First-principles data

ZnZr2Y(110) slab [P4mm, tetragonal], film 9.3 angstroms in thickness by DFT (PBEsol) -> surface energy 1.36 J/m²
Ge6SSe3Te2 [P1, triclinic] by HSE06 hybrid DFT -> calculated widest gap in the density of states around EF 0.751 eV, calculated electronic gap between occupied and empty levels 0.751 eV
ScYSi3Ge3 [C2/m, monoclinic] by r2SCAN meta-GGA -> mean interatomic distance between yttrium and its 10 nearest neighbouring atoms 2.951 Å, mean interatomic distance between scandium and its 10 nearest neighbouring atoms 2.936 Å
ordered In0.5Al0.5Se [R3m, rhombohedral] by r2SCAN meta-GGA (remark: without LO-TO splitting) -> maximum zone-center phonon frequency (no LO-TO splitting) 344 cm⁻¹
Heusler TiCo2Al [Fm-3m] by DFT (PBEsol) -> DOS near EF (about ±0.2 eV) 0.512 states/eV per atom, average vF 2.972 10⁵ m/s, spin polarisation in the vicinity of the Fermi level 52.44 %, maximum local spin moment 0.554 μB; vs measured: ordered moment 0.35 μB (for Co)
WSTe [R3m], sheet, 2 layers by HSE06+D3 -> mean distance to the closest neighbouring atom 2.507 Å, thickness d from the bottommost to the topmost atom 9.874 Å, average layer-to-layer distance 6.372 Å
InZrSc2(100) slab [I4/mmm, tetragonal], film 8.8 angstroms in thickness by HSE06 hybrid DFT -> work function 3.43 eV
Pd2Ta, thin (001)-oriented layer, ca. 12 Å thick, outermost palladium exchanged for silver by HSE06 hybrid DFT -> work function 4.48 eV